Calculated properties

Within r2SCAN, an In-on-Sc substitution in Y2Sc2GaN5 in R-3m, No. 166 (1 of 6 replaced) is found to have a substitution energy of 4.58 eV. Within r2SCAN, the (0 1 0) face of RbK2Cl3 in Immm, No. 71 (12.7 Å thick layer) is found to have a specific surface energy of 0.14 J m⁻². Within r2SCAN, a Zn-on-Mn substitution in TiMnRuAl in F-43m, No. 216 (1 of 8 replaced) (remark: doubtful) is found to have a near-Fermi-level density of states (DOS, window half-width ≈ 0.4 eV) of 0.700 states/eV per atom, a spin polarization near the Fermi level of -25.37 %, a total spin moment per cell of 21.59 μ_B and a largest local magnetic moment (spin contribution) of 3.615 μ_B. Within HSE06, the (0 1 0) face of Rb2MgZn2Se4 in C2/m, No. 12 (6.0 Å thick layer) is found to have a specific surface energy of 0.47 J m⁻². Within r²SCAN+rVV10, a neutral missing O atom (next to 2 Si) in SnGeSi2O8 in P2/m, No. 10 (pure-element reservoirs, 48-atom supercell) is found to have a formation energy E_f of 4.59 eV. SrMg2In9 in P4/mmm, No. 123 was studied in r2SCAN (remark: doubtful), where its near-Fermi-level density of states (DOS, window half-width ≈ 0.4 eV) equals 0.395 states/eV per atom. Within r2SCAN, a neutral missing O atom (next to 2 Ca, 2 Mg and 2 Zn) in CaMg6ZnO8 in P4/mmm, No. 123 (pure-element reservoirs, 32-atom supercell) is found to have a formation energy E_f of 5.80 eV. An Y-on-Zr substitution in ZrRu3C in Pm-3m, No. 221 (1 of 8 replaced) was studied in HSE06, where its near-Fermi-level density of states (DOS, window half-width ≈ 0.4 eV) equals 0.219 states/eV per atom. Within r2SCAN, a neutral missing As atom in ZrNi5As in P4/mmm, No. 123 (pure-element reservoirs, 28-atom supercell) is found to have a formation energy E_f of 2.29 eV. Within r2SCAN, the (0001) face of Sc6Sn2O in P-3m1, No. 164 (10.2 Å thick layer) is found to have a mean nearest-neighbor separation of 2.424 angstrom, a slab thickness d between the centres of the outermost atoms of 7.869 angstrom and a shortest nearest-neighbor distance of 2.208 angstrom. Within HSE06, a neutral S antisite on the Se site in Ba2Cu2SSe2 in C2/m, No. 12 (pure-element reservoirs, 28-atom supercell) is found to have a formation energy E_f of 0.07 eV. Within r²SCAN+D4, Fr2Te3 in Cmc21, No. 36 (remark: doubtful) is found to have a hole eff. mass (directional harmonic avg.) of 1.289 m₀. The (111) surface of UAl3 in Pm-3m (4.9 Å film) was studied in MS-PBEl (remark: not the ground state), where its near-Fermi-level density of states (DOS, window half-width ≈ 0.2 eV) equals 1.654 states/eV per atom, its spin polarization near the Fermi level equals 50.21 % and its largest local magnetic moment (spin contribution) equals 2.229 μ_B. Sb substituting for Cd (site 2 of 2) in Mg3Cd3Zn2Se8 in P-4 (1 in 6) was studied in MS1 (remark: doubtful: it includes the strain energy of another functional's geometry), where its substitution energy equals 2.93 eV. InGaS2 in I4/mcm, No. 140 was studied in r2SCAN, where its computed E_gap equals 0.19 eV. A neutral missing F atom (site 1 of 2) in KBaVF6 in P3m1, No. 156 (pure-element reservoirs, 27-atom supercell) was studied in HSE06 (remark: doubtful: it includes the strain energy of another functional's geometry), where its formation energy E_f equals 5.76 eV. Within r2SCAN, a neutral missing Pd atom in La2PdAs in Cmcm, No. 63 (32-atom supercell) is found to have an average outward displacement of the defect's nearest neighbors of 0.040 angstrom and a largest displacement magnitude among host-lattice atoms of 0.114 angstrom. The neutral O interstitial in V2W in I4/mmm, No. 139 (27-atom supercell) was studied in HISS, where its near-Fermi-level density of states (DOS, window half-width ≈ 0.4 eV) equals 0.703 states/eV per atom. Re substituting for Sn in CaSnO3 in R-3 (1 in 8) was studied in HSE06 (remark: doubtful), where its computed widest band gap in the vicinity of the Fermi level equals 2.474 eV. When undoped CaSnO3 (R-3) is measured, the band gap is 4.4 eV (powder, optical absorption). Within PBEsol, SnSi2Ge3 in C2/m, No. 12 (remark: without LO-TO splitting) is found to have a highest-frequency Γ mode without LO–TO splitting of 443 cm⁻¹. A Mn-on-Ti substitution in L12 TiPd3 (1 of 8 replaced) was studied in HSE12s, where its near-Fermi-level density of states (DOS, window half-width ≈ 0.4 eV) equals 0.146 states/eV per atom, its spin polarization near the Fermi level equals -0.37 %, its total spin moment per cell equals 4.748 μ_B and its largest local magnetic moment (spin contribution) equals 4.645 μ_B. Within PET-OMat-S (machine-learned potential), Tl2SeBr6 in I4/m is found to have a mean atomic volume of 33.8 A^3/atom. BeO in P42/mnm was studied in HSE06, where its computed widest band gap in the vicinity of the Fermi level equals 9.176 eV and its computed energy of the lowest unoccupied state relative to the highest occupied state equals 9.176 eV. Experimentally, BeO (wurtzite, P63mc) has a band gap of 10.6 eV. Within PBEsol, a (110)-cut slab of Ti2MoAl (≈14 Å thick, Ti → W substitution at the outermost Ti sites) is found to have a vacuum work function of 4.99 eV. Within PBEsol, the (0 0 1) face of Pd7Cu4In in P-1, No. 2 (19.8 Å thick layer) is found to have a vacuum work function of 5.05 eV. TiZr8 in P6/mmm, No. 191 was studied in r2SCAN, where its a equals 8.646 angstrom, its unit-cell edge length c equals 3.110 angstrom, its mass per unit volume equals 6.415 g/cm³, its mean nearest-neighbor separation equals 2.927 angstrom and its average distance from Zr to its 11 nearest neighbors equals 3.169 angstrom. Ag substituting for Pt (10-fold site) in YScPt2 in P21/m (1 in 16) was studied in r²SCAN+rVV10, where its near-Fermi-level density of states (DOS, window half-width ≈ 0.4 eV) equals 0.504 states/eV per atom. La3N2S in P-3m1, No. 164 was studied in SevenNet-0 (machine-learned potential), where its second-order elastic constant C44 equals 36.04 GPa, its Poisson's ratio (Voigt–Reuss–Hill average) equals 0.356, its longitudinal acoustic velocity (polycrystalline average) equals 4.750 km s⁻¹, its S-wave velocity of the polycrystalline material equals 2.244 km s⁻¹ and its elastic-constant Debye temperature T_D equals 273.1 K. bismuth antimonate in I41/a, No. 88 was studied in optB88-vdW (remark: doubtful: it includes the strain energy of another functional's geometry), where its E_f equals -1.50 eV atom⁻¹. The (0 1 0) face of Hf2ZrCN2 in Immm, No. 71 (11.4 Å thick layer) was studied in optB88-vdW, where its vacuum work function equals 2.89 eV. Hf6ZrNbN8 in P3m1, No. 156 was studied in WC, where its near-Fermi-level density of states (DOS, window half-width ≈ 0.4 eV) equals 0.264 states/eV per atom. Within HSE06, the (1 0 0) face of AgPb2ClBr4 in C2/m, No. 12 (11.9 Å thick layer) is found to have a computed E_gap of 3.04 eV.